Formula; Space group; Case; Functional; Remark; Result; experiment
Ba2BiTaO6; R-3; -2.4% uniaxial strain along [11-20], other dimensions held; PET-OMat-S (machine-learned potential); doubtful: the cells may differ in a second way, such as a distortion that only some of them made, so their differences needn't come from the stated change; "strain-induced change in total energy 3.497 meV/atom; tension-positive uniaxial stress -3.668 GPa"; -
BiCu2O2Se2Y; Cm, monoclinic; -; M11; -; calculated band gap E_g 6.75 eV; -
NaLiRu2O6; C2; -; PBEsol; -; V/N 11.1 Å^3/atom; -
FeRh2S4; P-1, triclinic; uniaxially strained by -1% along [001]; PBEsol; -; V/N 14.5 Å^3/atom; -
AsBr2SbSr4; P21/m, monoclinic; -; PBEsol; -; directional harmonic mean hole mass ⟨1/m_h*⟩⁻¹ 0.501 m₀; -
AgNi; Pmma, orthorhombic; -; EAM (force field); -; lowest optical phonon frequency at Γ (imaginary shown as negative) 75.66 1/cm; -
LiN3; R-3m, rhombohedral; shear strain of +1.12% between the [0001] and [1-100] directions; SCAN+rVV10; -; calculated direct band gap 4.449 eV; -
3R-MoSe2; -; uniaxially strained by -1% along [0001]; HSE06+D3; -; calculated band gap E_g 1.41 eV; MoSe2 (3-layer polytype, R3m): optical gap = 1.4 eV (nanostructure, 2 layers, 4 K, photoluminescence)
Tl2CuAuI6; I4/mmm; -; r²SCAN; -; V/N 37.7 Å^3/atom; -
CN; Pnnm, orthorhombic; pressurized to 8 GPa; TASK; doubtful: the k-points may have missed a band edge, or a crossing of bands; electron band mass 0.85 m₀; -
Sn3Ge3Se5Te; P4mm; -0.8% biaxial strain in the (001) plane; HSE06; -; calculated band gap E_g 0.35 eV; -
In2N5Sc3; Immm, orthorhombic; -; PBEsol; -; V/N 11.7 Å^3/atom; -
C16H8N2; P-1, triclinic; pressurized to 1.5 GPa; HSE06+D3; -; "first-shell N bond distance (max.) 1.156 Å; relative volume change -9.736 %"; -
Rh2O3(II)-type Fe2O3; -; -; r²SCAN; -; net spin moment 2.00 μB/atom; Fe2O3 (maghemite (γ)): saturation moment per atom = 0.472 μB (0 K)
GeNa4Si3; Pmm2, orthorhombic; (010) in-plane biaxial strain of -1%; r²SCAN; -; "unit cell dimension a 3.784 Å; b lattice parameter 4.716 Å; unit-cell edge length c 10.56 Å; D_calc 2.193 g/cm3; mean distance to the closest neighbouring atom 2.689 Å; distance from sodium to the closest atom in its first coordination shell 3.035 Å"; -
MgAl2SnO6; P-3m1; -; rev-vdW-DF2; -; E_form -2.61 eV/atom; -